Calculated properties

| Formula | Symmetry | Functional | V/N [Å³/atom] | experimental value |
|---|---|---|---|---|
| Ti4GaC2 | Cmcm | r2SCAN+rVV10 | 13 | - |
| CdGaAsS | #160 | r2SCAN+rVV10 | 24 | - |
| Mo2Te3Se | #156 | r2SCAN+rVV10 | 24 | - |
| SrLaMnNbO6 | #4 | r²SCAN | 13 | - |
| TiSi2O6 | #136 | r²SCAN | 9 | - |
| Sr4In2O7 | P21/c | r²SCAN | 16 | - |
| LiMgAs (lithium magnesium arsenide) | #216 | r²SCAN | 20 | - |
| Y2CTe | #166 | HSE06 | 22 | - |
| CuGa2Te4 (copper gallium telluride) | #121 | r2SCAN+rVV10 | 29 | - |
| Ca2PbGeN4 | #31 | r²SCAN | 16 | - |
| Li2BaSi (lithium barium silicide) | #59 | r²SCAN | 25 | volume 25.00 Å³/atom (diffraction) |
| Y2Ru3Ge5 (yttrium ruthenium germanide) | #72 | r²SCAN | 18 | - |
| Hf-Zr-Cu-Ga compound HfZrCu2Ga2 | #187 | r²SCAN | 16 | - |
| ZnV13O18 (zinc vanadium oxide) | #1 | r2SCAN+U | 11 | - |
| ZrNb2C2 | R3m | r²SCAN | 14 | - |
| Lu3Te4 (lutetium telluride) | #65 | r²SCAN | 31 | - |